Q: What does PBEsol give for tetragonal SnGeSi4 (I-4m2) (+1.5% biaxial strain in the (001) plane)?
A: The mean atomic volume is 23 Å^3/atom.

Q: What does PET-MAD-S 1.6 (machine-learned potential) give for rhombohedral Ba2CuO2Cl (R-3m)?
A: The mean atomic volume is 25 Å^3/atom.
When Ba2CuO2Cl (R-3m) is measured, the volume is 24.99 Å³/atom (diffraction).

Task: estimate the PBE result for tetragonal Ti2CN (P4/mmm).
Answer: mean atomic volume 10 Å^3/atom

Q: What does r2SCAN give for hexagonal niobium diboride (-2% uniaxial strain along [11-20])?
A: The mean atomic volume is 9 Å^3/atom.

Q: What does PBE give for rock-salt magnesium monosulfide (Fm-3m)?
A: The mean atomic volume is 18 Å^3/atom.
When it is measured, the volume is 17.61 Å³/atom (diffraction).

Task: estimate the PET-MAD-S 1.6 (machine-learned potential) result for rock-salt lead monoselenide (-1% uniaxial strain along [001]).
Answer: mean atomic volume 29 Å^3/atom
As measured, unstrained PbSe (Fm-3m) has a volume of 28.45 Å³/atom (120 K, diffraction).

Q: What does PET-MAD-S 1.6 (machine-learned potential) give for hexagonal cadmium(II) telluride (at 6 GPa)?
A: The mean atomic volume is 31 Å^3/atom.
Experiment gives CdTe (F-43m) at ambient pressure a volume of 34.01 Å³/atom (diffraction).

Q: What does vdW-DF give for wurtzite ZnS (P63mc)?
A: The mean atomic volume is 22 Å^3/atom.
Measurements on it find a volume of 19.81 Å³/atom (diffraction).

Q: What does PET-OMAD-S (machine-learned potential) give for Al3GaAs4 (P-43m)?
A: The mean atomic volume is 23 Å^3/atom.

Task: estimate the PBE result for molybdenum (at 5 GPa).
Answer: mean atomic volume 16 Å^3/atom
As measured, Mo (Im-3m) at ambient pressure has a volume of 15.58 Å³/atom (diffraction).

Task: estimate the PET-OMAD-S (machine-learned potential) result for TaMo2 (Fmmm).
Answer: mean atomic volume 16 Å^3/atom

Task: estimate the LDA result for Rb2IF (P4/mmm).
Answer: mean atomic volume 37 Å^3/atom